Simulation summary

formula & space group & system & theory & remark & result & experimental value \\
\hline
GeSi2 & Imma & at 6 GPa & GFN1-xTB (tight binding) & - & atomic volume 21.3 Å^3/atom & - \\
Ni2TlF6 & P42/mnm & - & PBE+U & - & atomic volume 13.8 Å^3/atom & - \\
TaNb5N6 & P-6m2 & - & SevenNet-0 (machine-learned potential) & - & formation energy per atom -1.01 eV per atom & - \\
W2ReS5Se & - & 2D sheet & PW91 & - & D(E) averaged from about 0.2 eV below to about 0.2 eV above E_F 0.476 states/eV per atom; degree of spin polarisation around E_F 18.73 %; largest on-site spin moment 0.312 μB & - \\
Sr2InTaO6 & P4/mmm & - & DFT (LDA) & doubtful: it includes the strain energy of another functional's geometry & formation energy per atom -2.96 eV per atom & - \\
YScV2Si4S4 & I4mm & +1.6% biaxial strain in the (001) plane & RPBE & - & D(E) averaged from about 0.4 eV below to about 0.4 eV above E_F 0.467 states/eV per atom & - \\
ordered GaP0.5As0.5 & Cm & - & PET-OMat-S+D3(BJ) (machine-learned potential) & - & VRH shear modulus G 44.11 GPa; aggregate Young's modulus Y (VRH) 110.5 GPa; Poisson's ratio (Voigt–Reuss–Hill average) 0.252; Vickers hardness (empirical model) 6.661 GPa; isotropic aggregate V_P 5.302 km s⁻¹; isotropic aggregate V_S 3.052 km s⁻¹ & - \\
ScN & F-43m & on the lattice of InN & PET-MAD-S 1.6 (machine-learned potential) & - & compression modulus 101 GPa & ScN (Fm-3m): bulk modulus = 221 GPa (powder, synchrotron XRD in a diamond anvil cell to 53.9 GPa) \\
MnP-type CrP & Pnma & +0.75% biaxial strain in the (001) plane & DFT (LDA) & - & atomic volume 11.6 Å^3/atom & unstrained CrP (Pnma): volume = 12.47 Å³/atom (diffraction) \\
rocksalt LaAs & Fm-3m & -2.4% biaxial strain in the (001) plane & PBE+D3(BJ) & - & strain energy 21.30 meV/atom; avg. in-plane stress (+ = tension) -5.245 GPa & - \\
CuCdZn2O4 & Amm2 & - & PET-OMat-S (machine-learned potential) & - & compression modulus 100 GPa & - \\
Ti4NbN5 & C2/m & +2% uniaxial strain along [100] & DFT-PBE & - & largest Nb–ligand distance in the first coordination shell 2.202 Å; average transverse strain -0.554 % & - \\
Pd2TeSe & P-6m2 & - & DFT-PBEsol & - & atomic volume 23.3 Å^3/atom & - \\
In6SbBi5 & Pmm2 & - & WC & doubtful & D(E) averaged from about 0.4 eV below to about 0.4 eV above E_F 0.295 states/eV per atom & - \\
KNa2SbI6 & P4/m & - & r2SCAN+rVV10 & doubtful: it includes the strain energy of another functional's geometry & formation energy per atom -1.10 eV per atom & - \\
1T-RhTe2 & P-3m1 & - & DFT (LDA) & - & atomic volume 22.9 Å^3/atom & RhTe2 (Pa-3): volume = 22.27 Å³/atom (diffraction) \\